DFT results

[optB88-vdW] ilmenite-type calcium stannate, substitutional Ag impurity at the Ca site, 1 of 8 replaced (remark: doubtful: it includes the strain energy of another functional's geometry): substitutional energy = 7.40 eV
[r²SCAN] Zn2BeMgO4 [I-42m]: cell length a = 4.389 Å, c-axis lattice parameter = 8.617 Å
[HSE] PdRhLa2Ge4 [Amm2], (110) slab, 4.6 Å thin film: workfunction = 3.67 eV
[HSE] IrCr [Pmma], (100) slab, 10.4 Å thin film (remark: doubtful: it includes the strain energy of another functional's geometry): surface formation energy = 2.72 J m⁻²
[MACE-MPA-0 (machine-learned potential)] AuPdSc2 [P4/mmm]: lowest zone-center optical phonon frequency (negative if imaginary) = 64.67 cm⁻¹
[rVV10] MoWS2Se2 [Pmn21], substitutional Cr impurity at the W site, 1 of 4 replaced: substitutional energy = 0.45 eV
[r²SCAN+rVV10] CuRh5Sc2B2 [P4/mbm], substitutional Li impurity at the Cu site, 1 of 4 replaced: substitutional energy = -0.18 eV
[HSE] SnZrS2Te2, isolated sheet (remark: doubtful): workfunction = 5.67 eV
[r²SCAN] RbSiH3 [P21/m], neutral H vacancy (site 1 of 2), 30-atom cell, from the pure elements: ΔEf = 1.13 eV
[r²SCAN] Ni4PtIr3Si8 [Pm], neutral vacant Ni site (site 2 of 4), simulation box of 32 atoms: density of states N(E) averaged over approximately EF ± 0.4 eV = 0.248 states/eV per atom
[GAM] Be2SSe [P-4m2], substitutional As impurity at the S site, 12.5% As substitution: calculated largest spacing between adjacent energy levels near the Fermi level = 2.306 eV, calculated electronic gap between occupied and empty levels = 0.000 eV
[r²SCAN] RuKS3 [R-3m]: C44 = 8.73 GPa, Hill-averaged Poisson ratio = 0.303, longitudinal wave velocity of the polycrystalline aggregate = 4.046 km s⁻¹, S-wave velocity of the polycrystalline material = 2.150 km s⁻¹, θD from the mean sound velocity = 251.8 K
[HSE] Mg2Rh2Al [P4/mbm], (100) surface, 9.4 Å film (remark: doubtful: it includes the strain energy of another functional's geometry): surface formation energy = 1.91 J m⁻²
[r²SCAN] RhCo3As4S4 [R3]: mean atomic volume = 14.8 A^3/atom
[B1WC] Na2TiGeO5 [P4/nmm], neutral Ti-on-Ge antisite, 36-atom cell: calculated largest spacing between adjacent energy levels near the Fermi level = 5.087 eV, calculated electronic gap between occupied and empty levels = 5.087 eV
[PET-OMat-S (machine-learned potential)] SnPb3Se3Te [P4mm]: E_f = -0.49 eV per atom
[HSE] WSTe, substitutional In impurity at the W site (6-fold site) in a sheet, 1 of 12 replaced (remark: doubtful: it includes the strain energy of another functional's geometry): substitutional energy = 3.48 eV
[r²SCAN+D3(BJ)] TiHf3S3Se5, isolated sheet: calculated largest spacing between adjacent energy levels near the Fermi level = 0.508 eV, calculated electronic gap between occupied and empty levels = 0.508 eV
[optB88-vdW] Sb2Se3 (antimony selenide) [P21/m], (010) slab, 6.0 Å thin film: IP = 5.84 eV; vs experiment: Sb2Se3 (orthorhombic, Pbnm setting, Pnma): ionisation energy = 5.13 eV ((100) face, XPS valence band edge and secondary electron cut-off)
[GGA-PBEsol] IrSrSi [P213], (001) slab, 6.4 Å thin film: workfunction = 3.47 eV
[HSE] Zn3AuSr2 [Fmmm], neutral vacant Sr site (next to 4 Au and 8 Zn), 36-atom supercell, referenced to the pure elements (remark: doubtful: it includes the strain energy of another functional's geometry): ΔEf = 2.62 eV
[rev-vdW-DF2] Hf4C3N, film with its surfaces parallel to the (110) planes, parent-cubic {100} orientation, thickness of about 11 Å, with replacement of the outermost carbon by silicon: workfunction = 4.71 eV
[r²SCAN+rVV10] Cd4MgSe2Te3 [Cm], (010) slab, 4.5 Å thin film (remark: doubtful: it includes the strain energy of another functional's geometry): surface formation energy = 0.36 J m⁻²
[HISS] SbS2 [C2/m], isolated sheet, 2-layer slab (remark: doubtful): IP = 5.90 eV
[HSE] Bi3SeS3 [P21/m], (010) slab, 3.8 Å thin film: calculated bandgap = 0.00 eV
[r²SCAN+SOC] Sn4Ag3MgBa2 [P-4m2], neutral vacant Ag site (5-fold site), simulation box of 30 atoms: density of states N(E) averaged over approximately EF ± 0.4 eV = 0.449 states/eV per atom
[HSE] RbGdO2 [R-3m], N substituting for O, 1 in 14: calculated electronic gap between occupied and empty levels = 2.252 eV, total spin moment per cell = 50 Bohr magnetons, max. atomic spin moment ms = 6.947 Bohr magnetons
[DFT-LDA] Ti (titanium) [P6/mmm], Mn substitutional (11-fold site), 1 of 36 replaced (remark: doubtful: it includes the strain energy of another functional's geometry): substitutional energy = 0.24 eV
[AM05] Bi2Ca2RbCs [P4mm], neutral vacant Ca site, simulation box of 24 atoms (remark: doubtful: the moment doesn't fit the electron count, so bands are partly filled on this k-mesh): total spin moment per cell = 1.537 Bohr magnetons, max. atomic spin moment ms = 0.204 Bohr magnetons
[HSE12] BaZnOS (barium zinc oxysulfide) [P3m1]: calculated minimum direct energy gap = 3.914 eV
[vdW-DF2] Ir3Si [I4/mcm], (101) slab, 4.4 Å thin film: density of states N(E) averaged over approximately EF ± 0.2 eV = 1.109 states/eV per atom
[r²SCAN] Mo5W4Ta [P4/mmm], (101) slab, 9.3 Å thin film: calculated bandgap = 0.00 eV